DFT results

formula  space group  system  theory  remark  result  measured
zinc-blende AlP  F-43m  H on P's site, neutral, H relaxed off the site, like an interstitial beside a vacancy, 1e20 defects/cm³  HSE06 (partly with r2SCAN force constants) + T-matrix and Boltzmann transport  the same calculation in r2SCAN missed its lab check  phonon heat conductivity at a temperature of 200 K 55.1 W/(m K); phonon heat conductivity at a temperature of 400 K 32.9 W/(m K); phonon heat conductivity at a temperature of 600 K 24.4 W/(m K)  -
4H-SiC  P63mc  Hf on C's site, 4H polytype, hexagonal (h) C site, charge +2, Hf relaxed off the site, like an interstitial beside a vacancy, no free-carrier scattering, 1e20 defects/cm³, averaged over directions  PBEsol (partly with r2SCAN force constants) + T-matrix and Boltzmann transport  the same calculation in r2SCAN missed its lab check on dopants that give free carriers; the defect's scattering is probably a little low; from a small supercell, whose images affect the defect strongly  phonon heat conductivity at a temperature of 200 K 125 W/(m K); phonon heat conductivity at a temperature of 400 K 71.4 W/(m K); phonon heat conductivity at a temperature of 600 K 54.5 W/(m K)  -
cubic boron arsenide  No. 216  C_B, q = +1, defect density 1×10²⁰ cm⁻³, without phonon-carrier scattering  r2SCAN + T-matrix and Boltzmann transport  this method missed its lab check on dopants that give free carriers  phonon heat conductivity at a temperature of 200 K 902 W/(m K); phonon heat conductivity at a temperature of 400 K 530 W/(m K); phonon heat conductivity at a temperature of 600 K 333 W/(m K)  -
zincblende boron phosphide  -  H_i, q = -1, defect density 1×10²⁰ cm⁻³, without phonon-carrier scattering  HSE06 (partly with r2SCAN force constants) + T-matrix and Boltzmann transport  the same calculation in r2SCAN missed its lab check on dopants that give free carriers; from a small supercell, whose images affect the defect strongly  phonon heat conductivity at a temperature of 200 K 578 W/(m K); phonon heat conductivity at a temperature of 400 K 232 W/(m K); phonon heat conductivity at a temperature of 600 K 152 W/(m K)  -
zincblende boron nitride  -  La_B, neutral, defect concentration 1 × 10²⁰ cm⁻³  r2SCAN + T-matrix and Boltzmann transport  this method missed its lab check  phonon heat conductivity at a temperature of 200 K 295 W/(m K); phonon heat conductivity at a temperature of 400 K 233 W/(m K); phonon heat conductivity at a temperature of 600 K 209 W/(m K)  -
beta-silicon nitride  No. 176  Hf_Si, isotropic average, with 1e20 neutral defects per cm³  HSE06 (partly with r2SCAN force constants) + T-matrix and Boltzmann transport  the same calculation in r2SCAN missed its lab check; this method makes the pure crystal's conductivity far too high  phonon heat conductivity at a temperature of 200 K 68.4 W/(m K); phonon heat conductivity at a temperature of 400 K 47.9 W/(m K); phonon heat conductivity at a temperature of 600 K 37.0 W/(m K)  -
indium gallium zinc oxide  No. 160  F_i, modeled as ordered, 1 x 10^20 defects per cm^3 of charge -1, ignoring phonon scattering by free carriers, mean over all directions  HSE06 (partly with r2SCAN force constants) + T-matrix and Boltzmann transport  the same calculation in r2SCAN missed its lab check on dopants that give free carriers; the defect's scattering is probably a little low; the real, disordered material conducts heat much less well  phonon heat conductivity at a temperature of 200 K 34.2 W/(m K); phonon heat conductivity at a temperature of 400 K 15.5 W/(m K); phonon heat conductivity at a temperature of 600 K 10.1 W/(m K)  -
bixbyite indium sesquioxide  -  Ni_In, S6 site of the In sublattice, net charge +1, 1x10^20 defects per cm^3, ignoring scattering by free electrons and holes  PBEsol (partly with r2SCAN force constants) + T-matrix and Boltzmann transport  the same calculation in r2SCAN missed its lab check on dopants that give free carriers; the defect's scattering is probably a little low; the change in the bonds probably reaches beyond the atoms calculated  phonon heat conductivity at a temperature of 200 K 19.5 W/(m K); phonon heat conductivity at a temperature of 400 K 8.71 W/(m K); phonon heat conductivity at a temperature of 600 K 5.87 W/(m K)  -
α-aluminium oxide  -  Li_i, defects of charge +1 at 1×10²⁰ cm⁻³, no scattering by free electrons or holes, mean over crystal directions  PBEsol (partly with r2SCAN force constants) + T-matrix and Boltzmann transport  the same calculation in r2SCAN missed its lab check on dopants that give free carriers; the defect's scattering is probably a little low  phonon heat conductivity at a temperature of 200 K 62.3 W/(m K); phonon heat conductivity at a temperature of 400 K 23.6 W/(m K); phonon heat conductivity at a temperature of 600 K 15.2 W/(m K)  -
silicon-I  -  K_i, q = +1, defect density 1×10²⁰ cm⁻³, without phonon-carrier scattering  HSE06 (partly with r2SCAN force constants) + T-matrix and Boltzmann transport  the same calculation in r2SCAN missed its lab check on dopants that give free carriers  phonon heat conductivity at a temperature of 200 K 147 W/(m K); phonon heat conductivity at a temperature of 400 K 72.3 W/(m K); phonon heat conductivity at a temperature of 600 K 49.8 W/(m K)  -
diamond (carbon)  -  Cd_C, q = +1, S = 3/2, without phonon–carrier scattering, n_def = 1×10²⁰ cm⁻³  HSE06 (partly with r2SCAN force constants) + T-matrix and Boltzmann transport  the same calculation in r2SCAN missed its lab check on dopants that give free carriers; leaves out scattering by the defect's spin or reorientation; from a small supercell, whose images affect the defect strongly  phonon heat conductivity at a temperature of 200 K 703 W/(m K); phonon heat conductivity at a temperature of 400 K 503 W/(m K); phonon heat conductivity at a temperature of 600 K 447 W/(m K)  -
monoclinic zirconium oxide  No. 14  Al_Zr, defects of charge -1 at 1×10²⁰ cm⁻³, no scattering by free electrons or holes, mean over crystal directions  PBEsol (partly with r2SCAN force constants) + T-matrix and Boltzmann transport  the same calculation in r2SCAN missed its lab check on dopants that give free carriers; the defect's scattering is probably a little low; the host's anharmonic force constants fit less well than usual  phonon heat conductivity at a temperature of 200 K 14.3 W/(m K); phonon heat conductivity at a temperature of 400 K 7.26 W/(m K); phonon heat conductivity at a temperature of 600 K 5.11 W/(m K)  -
zinc-blende InP  F-43m  O on P's site, neutral, 1 unpaired electron, 1e20 defects/cm³  r2SCAN + T-matrix and Boltzmann transport  this method missed its lab check; leaves out scattering by the defect's spin or reorientation  phonon heat conductivity at a temperature of 200 K 61.5 W/(m K); phonon heat conductivity at a temperature of 400 K 31.2 W/(m K); phonon heat conductivity at a temperature of 600 K 19.6 W/(m K)  -
zincblende gallium(III) phosphide  No. 216  -  r2SCAN + Boltzmann transport (3- and 4-phonon and isotope scattering)  only informally compared with measurements  phonon heat conductivity at a temperature of 200 K 175 W/(m K); phonon heat conductivity at a temperature of 300 K 104 W/(m K); phonon heat conductivity at a temperature of 400 K 71.8 W/(m K); phonon heat conductivity at a temperature of 600 K 42.5 W/(m K)  thermal conductivity 100 W/(m K) (300 K)
aluminum antimonide  No. 216  O_i, q = -2, defect density 1×10²⁰ cm⁻³, without phonon-carrier scattering  PBEsol (partly with r2SCAN force constants) + T-matrix and Boltzmann transport  the same calculation in r2SCAN missed its lab check on dopants that give free carriers; the defect's scattering is probably a little low  phonon heat conductivity at a temperature of 200 K 22.4 W/(m K); phonon heat conductivity at a temperature of 400 K 13.3 W/(m K); phonon heat conductivity at a temperature of 600 K 9.63 W/(m K)  -
zincblende GeSi  -  Hf_Si, ordered cell, neutral defect density 1e20 cm⁻³  HSE06 (partly with r2SCAN force constants) + T-matrix and Boltzmann transport  the same calculation in r2SCAN missed its lab check; from a small supercell, whose images affect the defect strongly; the real, disordered material conducts heat much less well  phonon heat conductivity at a temperature of 200 K 42.7 W/(m K); phonon heat conductivity at a temperature of 400 K 26.5 W/(m K); phonon heat conductivity at a temperature of 600 K 20.6 W/(m K)  -
sphalerite zinc telluride  -  Cd_Zn, neutral, defect concentration 1 × 10²⁰ cm⁻³  HSE06 (partly with r2SCAN force constants) + T-matrix and Boltzmann transport  the same calculation in r2SCAN missed its lab check; a lower structure may have been missed; this charge state may not be the stable one  phonon heat conductivity at a temperature of 200 K 22.0 W/(m K); phonon heat conductivity at a temperature of 400 K 10.8 W/(m K); phonon heat conductivity at a temperature of 600 K 6.78 W/(m K)  -
zincblende indium(III) arsenide  -  P_As, neutral, defect concentration 1 × 10²⁰ cm⁻³  HSE06 (partly with r2SCAN force constants) + T-matrix and Boltzmann transport  the same calculation in r2SCAN missed its lab check  phonon heat conductivity at a temperature of 200 K 39.4 W/(m K); phonon heat conductivity at a temperature of 400 K 17.8 W/(m K); phonon heat conductivity at a temperature of 600 K 10.9 W/(m K)  -
monoclinic gallia  -  directionally averaged  HSE06 (partly with r2SCAN force constants) + Boltzmann transport (3- and 4-phonon and isotope scattering)  not checked against measurements  phonon heat conductivity at a temperature of 200 K 27.5 W/(m K); phonon heat conductivity at a temperature of 300 K 16.2 W/(m K); phonon heat conductivity at a temperature of 400 K 11.6 W/(m K); phonon heat conductivity at a temperature of 600 K 7.51 W/(m K)  thermal conductivity 0.2 W/(cm K) (β)
wurtzite aluminum nitride  No. 186  Be_Al, defects of charge -1 at 1×10²⁰ cm⁻³, no scattering by free electrons or holes, mean over crystal directions  PBEsol (partly with r2SCAN force constants) + T-matrix and Boltzmann transport  the same calculation in r2SCAN missed its lab check on dopants that give free carriers; the defect's scattering is probably a little low  phonon heat conductivity at a temperature of 200 K 422 W/(m K); phonon heat conductivity at a temperature of 400 K 167 W/(m K); phonon heat conductivity at a temperature of 600 K 105 W/(m K)  -
periclase (magnesia)  -  C_O, charge q = 0, 2S = 2, n_def = 1×10²⁰ cm⁻³  HSE06 (partly with r2SCAN force constants) + T-matrix and Boltzmann transport  the same calculation in r2SCAN missed its lab check; leaves out scattering by the defect's spin or reorientation; the change in the bonds probably reaches beyond the atoms calculated  phonon heat conductivity at a temperature of 200 K 69.5 W/(m K); phonon heat conductivity at a temperature of 400 K 34.5 W/(m K); phonon heat conductivity at a temperature of 600 K 22.3 W/(m K)  -
wurtzite GaN  P63mc  Ir on Ga's site, charge +2, no free-carrier scattering, 1e20 defects/cm³, averaged over directions  PBEsol (partly with r2SCAN force constants) + T-matrix and Boltzmann transport  the same calculation in r2SCAN missed its lab check on dopants that give free carriers; the defect's scattering is probably a little low; from a small supercell, whose images affect the defect strongly  phonon heat conductivity at a temperature of 200 K 112 W/(m K); phonon heat conductivity at a temperature of 400 K 65.1 W/(m K); phonon heat conductivity at a temperature of 600 K 48.5 W/(m K)  -
zincblende aluminum arsenide  -  Zn_i, q = +2, defect density 1×10²⁰ cm⁻³, without phonon-carrier scattering  PBEsol (partly with r2SCAN force constants) + T-matrix and Boltzmann transport  the same calculation in r2SCAN missed its lab check on dopants that give free carriers; the defect's scattering is probably a little low  phonon heat conductivity at a temperature of 200 K 45.7 W/(m K); phonon heat conductivity at a temperature of 400 K 25.9 W/(m K); phonon heat conductivity at a temperature of 600 K 18.2 W/(m K)  -
monoclinic hafnium dioxide  -  C_O, O_3c site, defect charge -2, N_def = 1×10²⁰ cm⁻³, scattering by carriers omitted, directional average  r2SCAN + T-matrix and Boltzmann transport  this method missed its lab check on dopants that give free carriers; the defect's scattering is probably a little low; the host's anharmonic force constants fit less well than usual  phonon heat conductivity at a temperature of 200 K 16.7 W/(m K); phonon heat conductivity at a temperature of 400 K 8.45 W/(m K); phonon heat conductivity at a temperature of 600 K 5.87 W/(m K)  -
wurtzite ZnO  P63mc  As on Zn's site, charge +3, no free-carrier scattering, 1e20 defects/cm³, averaged over directions  PBEsol (partly with r2SCAN force constants) + T-matrix and Boltzmann transport  the same calculation in r2SCAN missed its lab check on dopants that give free carriers; the defect's scattering is probably a little low  phonon heat conductivity at a temperature of 200 K 37.3 W/(m K); phonon heat conductivity at a temperature of 400 K 19.7 W/(m K); phonon heat conductivity at a temperature of 600 K 13.3 W/(m K)  -
zinc-blende GaAs  F-43m  P on As's site, neutral, 1e20 defects/cm³  r2SCAN + T-matrix and Boltzmann transport  this method missed its lab check  phonon heat conductivity at a temperature of 200 K 57.3 W/(m K); phonon heat conductivity at a temperature of 400 K 27.5 W/(m K); phonon heat conductivity at a temperature of 600 K 17.7 W/(m K)  -